DFT results

| Crystal | Space group | Case | Functional | Remark | Average volume per atom [Å3/atom] | experiment |
|---|---|---|---|---|---|---|
| PbSeS | P4/nbm | superlattice period 2 + 2 | PET-MAD-S 1.6 (machine-learned potential) | - | 25.7 | - |
| CsRbCd2SbBi | Pmm2 | superlattice period 1 + 1 | r²SCAN | - | 37.0 | - |
| VZnAlGa | Pmm2 | superlattice period 4 + 4 | PBEsol | - | 14.1 | - |
| Ga2Al2PAs3 | Pmm2 | - | HSE06 | - | 22.1 | - |
| CoNi | P4/nmm | - | r²SCAN | - | 10.6 | - |
| ZrCuGa | P63/mmc | - | r²SCAN+SOC | - | 16.5 | - |
| ZrTiGe2 | Pmma | - | PBEsol | - | 17.1 | - |
| AgAuAl2 | P-1 | superlattice period 2 + 2 | r²SCAN | - | 16.9 | - |
| CuHg2BS4 | I-4 | - | r²SCAN | - | 19.3 | - |
| Rh2PtTi4 | R-3m | - | r²SCAN | - | 16.1 | - |
| PdAg2Se | Cmcm | - | PBEsol | - | 17.6 | - |
| Fe3CoAl2In2 | P4mm | superlattice period 2 + 2 | PBEsol | - | 13.3 | - |
| purple plague (AuAl2) | - | - | WC | - | 18.4 | volume 18.00 Å³/atom (diffraction) |
| ZnCdC2N4 | P-3m1 | superlattice period 3 + 3 | r²SCAN | - | 11.9 | - |
| Sr4CuAuBi2 | P4/mmm | 1 + 1 superlattice | HSE06 | - | 31.8 | - |
| MgLa2CN | Cmme | superlattice period 2 + 2 | PBEsol | - | 19.7 | - |
| CsLaCdS3 | Cmcm | - | PET-OMat-S (machine-learned potential) | - | 32.2 | - |
| Ta2Mo3W3 | Pmmn | superlattice period 2 + 2 | HSE06 | - | 16.1 | - |
| La2Lu2SiGeO | P4/mmm | superlattice period 2 + 2 | SevenNet-l3i5 (machine-learned potential) | - | 23.2 | - |
| MgCdTe2 | Pmmn | superlattice period 2 + 2 | r²SCAN | - | 27.3 | - |
| Hf2FeIr | Fm-3m | - | PBEsol | - | 16.1 | - |
| aluminum monotelluride | P6_3/mmc | - | mBEEF | - | 24.3 | - |
| wurtzite-derived Zn2PN3 | - | - | PBEsol | - | 10.4 | - |
| MgTaPtAu | P4/mmm | superlattice period 2 + 2 | PBEsol | - | 16.3 | - |
| ferroelectric lithium tantalate | - | - | SCAN | - | 10.5 | volume 10.56 Å³/atom (diffraction) |
| SnPbTe2 | P4/nmm | superlattice period 2 + 2 | SevenNet-0 (machine-learned potential) | - | 34.2 | - |
| SrPb2 | P-3m1 | - | LDA | - | 32.6 | - |
| LaCuAu2 | Cmcm | - | PET-MAD-S 1.6 (machine-learned potential) | - | 21.4 | - |
| SnGeS4 | I-4 | superlattice period 1 + 1 | r²SCAN | - | 26.4 | - |
| ScCoB2 | Amm2 | - | HSE06 | doubtful: it relaxed to a cell whose proportions differ from the given one's by over 8% | 11.6 | - |
| Al2SbAs | Cmmm | superlattice period 1 + 1 | PBEsol+D3(BJ) | - | 26.5 | - |
| TaNiPt | Amm2 | superlattice period 1 + 1 | r²SCAN | - | 14.8 | - |